Computed values

[PBEsol] V2Re (space group P-3m1): room-temperature resistivity = 5.5 micro-ohm cm
[LDA (VWN)] MgCd3S2Se2 (space group R-3m, No. 166): near-Fermi-level density of states (DOS, window half-width ≈ 0.2 eV) = 0.092 states/eV per atom
[HSE06] CoPt3 (space group I4/mmm, No. 139): net magnetization = 0.89 μ_B/atom; vs experiment: Co0.25Pt0.75 (Pm-3m): saturation moment per atom 0.7 μB
[HSE06] YAg2Si2 (space group I4/mmm): near-Fermi-level density of states (DOS, window half-width ≈ 0.2 eV) = 0.172 states/eV per atom
[rVV10] TaPtS3Se (space group P3m1): formation energy from the elements = -0.41 eV per atom
[PBEsol] CaAuZn3 (space group I4mm, No. 107): lowest ω_opt(Γ) (< 0 if imaginary) = 69.69 cm-1, ab-plane electron-phonon resistivity at 300 K = 13.07 micro-ohm cm, c-axis resistivity due to electron-phonon scattering at 300 K = 17.63 micro-ohm cm, electron-phonon coupling parameter = 0.527, electron mean free path at 300 K = 7.444 nm
[r2SCAN] CsSr2SbO (space group P4/mmm, No. 123) (remark: doubtful: the gap is so narrow that the bands may be inverted): average electron effective mass = 0.15 mₑ
[M11] AlPS4 (space group I-4, No. 82), -3% biaxial strain in the (001) plane, other dimensions held: calculated electronic band gap = 8.15 eV
[LDA] Sc2AlN3 (space group Pmmm, No. 47) (remark: doubtful: the gap is so narrow that the bands may be inverted): directionally averaged hole effective mass (harmonic mean) = 0.271 mₑ
[PBEsol] Mo2Rh (space group I4/mmm, No. 139): room-temperature resistivity = 8.9 micro-ohm cm
[PET-OMat-S (machine-learned potential)] Ti3AuN (space group P6_3/mmc, No. 194): C44 = 43.66 GPa, νH = 0.311, polycrystalline longitudinal sound velocity = 5.375 km/s, vt (polycrystal) = 2.813 km/s, Debye temperature from elastic wave velocities = 386.9 K
[SCAN+rVV10] MgZnGa (space group I4mm, No. 107): near-Fermi-level density of states (DOS, window half-width ≈ 0.2 eV) = 0.307 states/eV per atom, ⟨vF⟩ = 13.46 10⁵ m/s
[MGGAC] L12 Ni3Mn (space group Pm-3m), on the lattice of Ni3Pd: net magnetization = 1.42 μ_B/atom; vs experiment: unstrained Ni3Mn (Cu3Au(L1_2) type, ordered, Pm-3m): saturation moment per atom 1.1 μB (extrapolated to 0 K, highest reported value)
[LDA+SOC] ScInN2 (space group R-3m): calculated direct band gap = 2.438 eV
[r²SCAN+SOC] TaTiSi2As2 (space group P4mm, No. 99), on the lattice of TaVSi2As2: near-Fermi-level density of states (DOS, window half-width ≈ 0.2 eV) = 0.248 states/eV per atom
[r2SCAN] Au8Sn (space group I4/mmm, No. 139): formation energy from the elements = 0.01 eV per atom
[PBEsol] PbHgSTe (space group Pmm2, No. 25) (remark: doubtful: it relaxed to a cell whose proportions differ from the given one's by over 8%): lowest ω_opt(Γ) (< 0 if imaginary) = -33.04 cm-1, average high-frequency dielectric constant = 10.48, polarization-averaged long-wavelength refractive index = 3.238
[mBEEF] GePb2Si2C4Sn (space group P1): directionally averaged hole effective mass (harmonic mean) = 0.141 mₑ, GeSi4C4Sn–GePb4C4Sn mixing energy (I-4 endmembers as reference) = 39.08 meV/atom
[r2SCAN] Ti3IrRhIn3 (space group P-6, No. 174) (remark: doubtful): room-temperature resistivity = 60.3 micro-ohm cm
[r2SCAN] LiSrTlCl6 (space group P312, No. 149): ρ_calc = 3.486 g/cm^3, mean NN distance = 2.664 Å, lattice constant a = 6.872 Å, unit-cell parameter c = 5.959 Å, mean bond length between the Li site and its 6 nearest neighbours = 2.717 Å
[PBEsol] AgCu2SbS4 (space group I-42m, No. 121): C44 = 29.11 GPa, νH = 0.365, polycrystalline longitudinal sound velocity = 4.590 km/s, vt (polycrystal) = 2.115 km/s, Debye temperature from elastic wave velocities = 260.3 K
[r²SCAN-L] LiCu2SbS4 (space group I-42m, No. 121): calculated direct band gap = 0.296 eV
[PBEsol+DMFT] D022 VAl3 (space group I4/mmm), +1% biaxial strain in the (110) plane: highest long-lived on-site d-electron moment in the paramagnetic (PM) phase = 0.189 Bohr magnetons, largest instantaneous d-shell magnetic moment = 1.854 Bohr magnetons, mass enhancement factor = 1.268
[r2SCAN] CuPt-ordered Ga0.5Al0.5As, at 2 GPa: cell volume per atom = 22.2 Å³/atom
[r2SCAN] Sc2IrCu (space group Fm-3m), +2.4% biaxial strain in the (110) plane: ρ_calc = 8.373 g/cm^3, mean NN distance = 2.769 Å, minimum first-shell coordination distance d_min of Sc = 2.766 Å, maximum first-shell bond length around scandium = 2.862 Å, strain along the (110) plane normal = -2.243 %
[r²SCAN+rVV10] MoWO4Cl4 (space group Pm, No. 6) (remark: doubtful): avg. distance from W to its 2 NNs = 1.752 Å
[SevenNet-l3i5+D3(BJ) (machine-learned potential)] HfS2 (space group R-3m): cell volume per atom = 22.1 Å³/atom
[PBEsol] TaNbP4 (space group P1): cell volume per atom = 15.6 Å³/atom
[PBEsol] Hf2Ge (space group I4/mcm, No. 140), +1.5% uniaxial strain along [100] (remark: doubtful): near-Fermi-level density of states (DOS, window half-width ≈ 0.2 eV) = 0.379 states/eV per atom
[r2SCAN] Sr2PdZn (space group R3m, No. 160): ab-plane electron-phonon resistivity at 300 K = 12.54 micro-ohm cm, c-axis resistivity due to electron-phonon scattering at 300 K = 15.87 micro-ohm cm, electron-phonon coupling parameter = 0.196, electron mean free path at 300 K = 14.67 nm
[HSE06] CsK2BiF6 (space group R3, No. 146), at 1.5 GPa: calculated electronic band gap = 6.24 eV
[r2SCAN] MoSi2-type Cr2Al, -1% uniaxial strain along [100]: unit-cell parameter c = 8.666 Å, ρ_calc = 5.896 g/cm^3, mean NN distance = 2.438 Å, minimum first-shell coordination distance d_min of Cr = 2.350 Å, maximum first-shell bond length around chromium = 2.350 Å, strain averaged over the two transverse directions = 0.272 %; vs experiment: unstrained Cr2Al (tetragonal, I4/mmm): a = 2.998, c = 8.63 Å; unstrained Cr2Al (I4/mmm): density 5.633 g/cm³ (X-ray)